DFT results

formula & symmetry & method & remark & magnetic moment [μB/atom] & experiment \\
\hline
Ag2HgGeSe4 & I-42m & r²SCAN & - & 0.0 & - \\
MnNb2O6 & Pbcn & r²SCAN+U & - & 0.0 & - \\
Heusler Co2MnGe & - & OFR2 & - & 1.2 & net moment 1.25 μB/atom (at 5 K, by SQUID magnetometry, on a polycrystal) \\
KIn2Sn3 & P-3m1 & r²SCAN+rVV10 & - & 0.0 & - \\
Mg3V2O8 & Cmce & r²SCAN0 & - & 0.0 & - \\
antiperovskite Er3TlC & - & r²SCAN & 4f moments left out & 0.0 & - \\
CuAlTe2 & I-42d & HSEsol & - & 0.0 & - \\
rubinite (Ca3Ti2Si3O12) & - & r²SCAN & the magnetic order is undecided & 0.0 & - \\